{"formula": "3C-SiC", "sg": "F-43m", "case": "-2% biaxial strain in the (111) plane", "xc": "Tersoff (force field)", "volume [Å³/atom]": 10, "experimental value": "unstrained SiC (F-43m): volume 10.35 Å³/atom (diffraction)"}
{"formula": "zinc-blende SeZn", "sg": "F-43m, no. 216", "xc": "PET-OMat-S (machine-learned potential)", "volume [Å³/atom]": 24, "experimental value": "volume 22.55 Å³/atom (diffraction)"}
{"formula": "Bi5S9Sb", "case": "isolated sheet", "xc": "HSE03", "electron affinity [eV]": 5.2}
{"formula": "Al2BN3", "sg": "P63mc", "xc": "GLLB-SC", "hole mass (harmonic mean over directions) [m_e]": 0.818}
{"formula": "CoFe", "sg": "Amm2", "case": "-1.5% uniaxial strain along [001]", "xc": "PBE", "magnetic moment [μB/atom]": 2.2, "experimental value": "unstrained CoFe (ordered CsCl type, Pm-3m): saturation moment per atom 2.5 μB (298 K, atomically ordered, approximate value)"}
{"formula": "MgCdSn2O6", "sg": "R3", "case": "+1.5% uniaxial strain along [0001]", "xc": "r²SCAN", "electron effective mass [m_e]": 0.26}
{"formula": "Ga3AlN4", "sg": "Amm2", "case": "+2% uniaxial strain along [010]", "xc": "MACE-MPA-0 (machine-learned potential)", "energy relative to the unstrained cell [meV/atom]": 3.573, "uniaxial stress, positive in tension [GPa]": 5.010}
{"formula": "O3-NaCoO2", "sg": "R-3m", "case": "at 10 GPa", "xc": "LDA (VWN)", "remark": "doubtful", "hole mass (harmonic mean over directions) [m_e]": 3.478}
{"formula": "CaMgNH", "sg": "I-4m2", "xc": "PET-MAD-S 1.6 (machine-learned potential)", "lowest optical phonon at the zone centre (negative if imaginary) [cm⁻¹]": 135.3}
{"formula": "Cd3ZnS3Se", "sg": "R3m", "case": "+0.8% biaxial strain in the (10-10) plane", "xc": "PBEsol", "lowest optical phonon at the zone centre (negative if imaginary) [cm⁻¹]": 50.00}
{"formula": "Al3Cd2InO8", "sg": "Cm, no. 8", "case": "(001) biaxial strain, ε = +3%", "xc": "MACE-MPA-0 (machine-learned potential)", "volume [Å³/atom]": 12}
{"formula": "LuSBr", "sg": "Pmmn", "xc": "rev-vdW-DF2", "volume [Å³/atom]": 27}
{"formula": "KN2O8Sb", "sg": "R-3, no. 148", "case": "(0001) biaxial strain, ε = +3%", "xc": "PBE", "strain normal to the (0001) plane [%]": -3.070}
{"formula": "AlGa2LuO6", "sg": "R3, no. 146", "xc": "HSE06@PBE", "computed smallest direct gap [eV]": 5.217}
{"formula": "fct FePt", "xc": "PBE", "density of states within about 0.2 eV of the Fermi level [states/eV per atom]": 0.672, "mean Fermi velocity [10⁵ m/s]": 5.023, "spin polarisation near the Fermi level [%]": -41.09, "largest spin moment on one atom [μB]": 2.944, "Drude plasma energy (mean over directions) [eV]": 6.514, "Drude plasma energy (in the basal plane) [eV]": 6.759, "experimental value": "ordered moment 2.8 μB (for Fe, by neutron diffraction, on a bulk sample)"}
{"formula": "epsilon-Cu3Sn", "sg": "Pmmn, no. 59", "xc": "PBE+rVV10L", "density of states within about 0.2 eV of the Fermi level [states/eV per atom]": 0.272}
{"formula": "RhPt", "sg": "P4/mmm", "case": "-0.8% biaxial strain in the (110) plane", "xc": "CHGNet 0.3.0 (machine-learned potential)", "volume [Å³/atom]": 15}
{"formula": "HfO6Pb2Sn", "sg": "Pmm2, no. 25", "xc": "MACE-MPA-0 (machine-learned potential)", "lowest optical phonon at the zone centre (negative if imaginary) [cm⁻¹]": -57.68}
{"formula": "Cl8HfTi", "sg": "P2, no. 3", "xc": "HSE06", "computed smallest direct gap [eV]": 3.712}
{"formula": "AlBiSb2Te6", "sg": "R3m, no. 160", "case": "(0001) biaxial strain, ε = +1.6%", "xc": "optB88-vdW", "energy relative to the unstrained cell [meV/atom]": 3.592, "mean in-plane stress, positive in tension [GPa]": 0.982}
{"formula": "Al2NP", "sg": "R3m, no. 160", "case": "(0001) biaxial strain, ε = +1.5%", "xc": "PBE", "energy relative to the unstrained cell [meV/atom]": 4.758, "mean in-plane stress, positive in tension [GPa]": 3.294}
{"formula": "GeSi4", "sg": "C2/m", "xc": "GFN1-xTB (tight binding)", "elastic Debye temperature [K]": 470.5}
{"formula": "InNi2Sn", "sg": "Fm-3m, no. 225", "case": "(001) biaxial strain, ε = -1%", "xc": "PBE", "density of states within about 0.2 eV of the Fermi level [states/eV per atom]": 0.336, "mean Fermi velocity [10⁵ m/s]": 7.748, "energy relative to the unstrained cell [meV/atom]": 1.385}
{"formula": "O4TaTi", "sg": "I-4m2, no. 119", "xc": "SevenNet-0 (machine-learned potential)", "shear modulus (Hill average) [GPa]": 35.46, "Young's modulus (Hill average) [GPa]": 98.39, "elastic constant C11 [GPa]": 260.8, "elastic constant C12 [GPa]": 208.6, "elastic constant C13 [GPa]": 101.4, "elastic constant C33 [GPa]": 133.2}